Pb₂Hf [P4/nmm, No. 129], on the lattice of HfSb2
functional: DFT-HSE06
calculated band gap: 0.0 eV

BaRuCoAs2 [I-4m2]
functional: DFT-HSE06
calculated band gap: 0.0 eV

CdCuAgSiTe₄ [I4̄, No. 82], -1% biaxial strain in the (110) plane
functional: CAM-B3LYP+SOC
calculated band gap: 3.3 eV

AuCs₅O₂S [P4/mmm, No. 123]
functional: GW (G₀W₀@HSE06)
calculated band gap: 2.5 eV

Y2InAlN4 [P3m1]
functional: DFT-PBEsol
calculated band gap: 1.1 eV

GaInBP₃ [P6₃mc, No. 186]
functional: DFT-r2SCAN
calculated band gap: 0.2 eV

Zn₂OS [Cm, No. 8]
functional: evGW0@r²SCAN
calculated band gap: 2.5 eV
experimental value: ZnO0.5S0.5 (alloy): band gap 2.6 eV (film)

ScBaLiSb₂ [I4̄m2, No. 119]
functional: DFT-HSE06
calculated band gap: 0.7 eV

Li2Mg2InGaO6 [C2]
functional: DFT-r2SCAN
calculated band gap: 3.7 eV

Ti3MoIr2 [Cmmm], +0.5% biaxial strain in the (001) plane
functional: DFT-HSE06
calculated band gap: 0.0 eV

ordered Ga₀.₅Al₀.₅N [P4/nmm, No. 129], at 5 GPa
functional: SCAN0
calculated band gap: 4.7 eV

tantalum pentoxide [Cmmm, No. 65], at 4.5 GPa
functional: DFT-HSE06
calculated band gap: 3.6 eV
experimental value: Ta2O5 (phase not stated) at ambient pressure: band gap 3.9 eV

HgSrF₄ [P4/nmm, No. 129], 2 + 2 superlattice
functional: DFT (LDA)
calculated band gap: 1.8 eV

ordered Mg₀.₅Zn₀.₅O [P3m1, No. 156], +2% biaxial strain in the (0001) plane, other dimensions held
functional: r²SCAN0
calculated band gap: 4.3 eV
experimental value: Mg0.5Zn0.5O (alloy, P63mc): band gap 4.5 eV (film)

ordered Al₀.₂₅Ga₀.₇₅P [P3m1, No. 156], +1.8% shear strain between [0001] and [1-100]
functional: DFT-HSE06
calculated band gap: 2.1 eV

thallium hexafluoroarsenate [R3̄m, No. 166]
functional: MS0
calculated band gap: 4.8 eV